First-principles data

Q: What does r²SCAN+U give for Li3AlF6 (space group P-31m)?
A: The energy of formation is -3.4 eV/atom.
Measurements on Li3AlF6 (C2/c) find a formation enthalpy of -3384 kJ/mol (298 K, NIST-JANAF thermochemical tables).

Q: What does r2SCAN give for Li2Ni3MnO8 (space group R-3m)?
A: The energy of formation is -1.6 eV/atom.

Q: What does r2SCAN give for AgTbBaTe3 (space group Cmcm, no. 63)?
A: The energy of formation is -1.5 eV/atom.

Q: What does r2SCAN give for Sr4Ni2O11P2 (space group R-3m, no. 166)?
A: The energy of formation is -2.7 eV/atom.

Q: What does r²SCAN+rVV10 give for CuKS (space group P6_3/mmc, no. 194)?
A: The energy of formation is -0.8 eV/atom.

Task: estimate the r2SCAN result for AgK2P (space group Cmcm, no. 63).
Answer: energy of formation -0.5 eV/atom

Task: estimate the r2SCAN result for PdZnK2F6 (space group Fm-3m, no. 225).
Answer: energy of formation -2.5 eV/atom

Q: What does PBE give for RbSbS2 (space group P-1, no. 2)?
A: The energy of formation is -0.7 eV/atom.